{"formula": "Zn3Fe4", "case": "(001) film, about 10 Å thick ({100} on the underlying cubic axes), with Ag for the outermost Zn", "xc": "WC", "calculated band-gap energy [eV]": 0.0}
{"formula": "Ba4ZnCdAs2Sb2", "sg": "Cm", "xc": "M06-HF", "calculated band-gap energy [eV]": 4.7}
{"formula": "Cd5Se3Te2", "sg": "I-4m2", "case": "(100)-oriented surface, 6.6 Å film", "xc": "HISS", "calculated band-gap energy [eV]": 2.4, "experiment": "CdSe0.6Te0.4 (hexagonal, P63mc): band gap = 1.55 eV (film, optical absorption)"}
{"formula": "Al16Ir2TiHf3", "sg": "I4mm", "xc": "HSE", "calculated band-gap energy [eV]": 0.0}
{"formula": "Sb4As2Se3", "sg": "C2/m", "xc": "HSE", "calculated band-gap energy [eV]": 0.0}
{"formula": "FeSc2Mg", "sg": "P4/mmm", "case": "(110)-oriented surface, 11.0 Å film", "xc": "HSE", "calculated band-gap energy [eV]": 0.0}
{"formula": "α-cristobalite GeO2", "xc": "GGA-PBEsol", "calculated band-gap energy [eV]": 3.4, "experiment": "GeO2 (rutile, P42/mnm): band gap = 4.68 eV"}
{"formula": "NiScMg", "sg": "Cmcm", "case": "(001)-oriented surface, 7.5 Å film", "xc": "mBEEF", "calculated band-gap energy [eV]": 0.0}
{"formula": "VZr3HfN5", "sg": "I4mm", "xc": "PBEsol+DMFT", "remark": "not the ground state", "calculated band-gap energy [eV]": 0.0}
{"formula": "Y6NiBr10", "sg": "P-1", "case": "(001) surface, 8.3 Å film", "xc": "GGA-PBEsol", "calculated band-gap energy [eV]": 0.5}
{"formula": "CsCl-type MgPd", "xc": "optB88-vdW", "calculated band-gap energy [eV]": 0.0}
{"formula": "PdCo2Se4", "sg": "C2/m", "xc": "HSE", "calculated band-gap energy [eV]": 0.0}
{"formula": "AlPd7Ge2", "sg": "I4/mmm", "case": "(100)-oriented surface, 6.0 Å film", "xc": "HSE", "calculated band-gap energy [eV]": 0.0}
{"formula": "Ru2P3N", "sg": "Pm", "xc": "r²SCAN", "calculated band-gap energy [eV]": 0.0}
{"formula": "NiRh3B2", "sg": "C2/m", "case": "(100)-oriented surface, 5.5 Å film", "xc": "GGA-PBEsol", "calculated band-gap energy [eV]": 0.0}
{"formula": "Mo2SSeTe2", "sg": "Cm", "case": "sheet, 2 layers", "xc": "HSE06+D3", "calculated band-gap energy [eV]": 1.6}
{"formula": "TiTaSi2", "case": "(11-20) film, about 7 Å thick ({110} on the underlying cubic axes), with C for the outermost Si", "xc": "vdW-DF-cx", "calculated band-gap energy [eV]": 0.0}
{"formula": "Ca9TeSe2C9", "sg": "P-62m", "xc": "rSCAN", "calculated band-gap energy [eV]": 1.3}
{"formula": "Al2Ta3C", "sg": "P4_132", "case": "(001)-oriented surface, 3.5 Å film", "xc": "GGA-PBEsol", "calculated band-gap energy [eV]": 0.0}
{"formula": "TlV2Nb3", "sg": "Cmmm", "xc": "PBEsol+DMFT", "calculated band-gap energy [eV]": 0.0}
{"formula": "triclinic CaGe2O5", "xc": "evGW0@r²SCAN", "calculated band-gap energy [eV]": 5.4}
{"formula": "Cu4Ag5", "sg": "P31m", "case": "(10-10)-oriented surface, 12.4 Å film", "xc": "r²SCAN+D3(BJ)", "calculated band-gap energy [eV]": 0.0}
{"formula": "NiPd", "sg": "C2/m", "case": "(001)-oriented surface, 4.3 Å film", "xc": "r²SCAN", "calculated band-gap energy [eV]": 0.0}
{"formula": "In3Pt2", "case": "(0001) film, about 11 Å thick, with Ga for the outermost In", "xc": "HSE", "calculated band-gap energy [eV]": 0.0}